Computed values

- BaBiSbB2O7 (space group R3): r2SCAN meta-GGA enthalpy of formation -2.25 eV atom⁻¹
- BaRh2Sn (space group P63/mmc), -3% biaxial strain in the (10-10) plane: r2SCAN+SOC density of electronic states g(E) within roughly 0.2 eV on either side of the Fermi level 0.623 states/eV per atom
- ordered Sn0.1Ge0.1Si0.8 (space group Imm2, #44): MGGAC calculated band gap E_g 0.87 eV
- ordered KPt2Se0.5S2.5 (space group Cm, #8), with the lattice vectors of Rb2Pt4SeS5: r2SCAN meta-GGA (remark: doubtful: two programs disagree under PBEsol) harmonic mean of the directional hole effective masses 1.287 m0
- bismuthinite (Bi2S3) (space group Pnma): r2SCAN+D3(BJ) lattice parameter along the a axis 11.35 Å, unit cell dimension b 3.981 Å, c lattice constant 11.07 Å, ρ 6.824 g cm⁻³, mean distance to the closest neighbouring atom 2.654 Å, minimum distance from S to its nearest neighbors 2.607 Å [experimental value: a = 11.345, b = 3.994, c = 11.193 Å (diffraction, on the paper's own axes), density 6.78 g/cm³ (orthorhombic, 298 K)]
- CsBiTe2 (space group R3m, #160): PET-MAD-S 1.6 (machine-learned potential) (remark: without LO-TO splitting) highest phonon wavenumber at q = 0 (without LO–TO splitting) 119 cm⁻¹
- chlorine(V) fluoride (space group Cmc2_1, #36): HSE06+D3 calculated min. direct gap 5.825 eV
- Sc2GeO5 (space group C2/c), -1% uniaxial strain along [010]: r2SCAN meta-GGA minimum optical phonon frequency ω_min at the Γ point (imaginary modes negative) 98.10 cm⁻¹, ⟨ε_∞⟩ 3.672, orientationally averaged refractive index in the long-wavelength limit 1.916